Calculated properties

Compound; Symmetry; System; Method; V/N [Å³ per atom]; experimental value
Mg2MoS5; Cmcm; P = 15 GPa; PBEsol; 16; -
Al4CoMnNi2; P4/mmm; -; MACE-MPA-0 (machine-learned potential); 12; -
BaNi2Ga5; Immm; -; r²SCAN; 18; -
Cu4LuO8Y; I-4; -; SevenNet-l3i5 (machine-learned potential); 11; -
CuNd2O4; I4/mmm; P = 6 GPa; PET-OMat-S (machine-learned potential); 13; CuNd2O4 (I4/mmm) at ambient pressure: volume = 13.53 Å³/atom (diffraction)
TiZr3S4Se4; P3m1; +1% uniaxial strain along [1-100]; rev-vdW-DF2; 23; -
Co4PSi3Y2; P4mm; AFM stacking of FM (001) layers; PBEsol; 14; -
CoSn2; I4/mcm; -0.75% uniaxial strain parallel to [001]; r²SCAN; 18; unstrained CoSn2 (I4/mcm): volume = 18.42 Å³/atom (diffraction)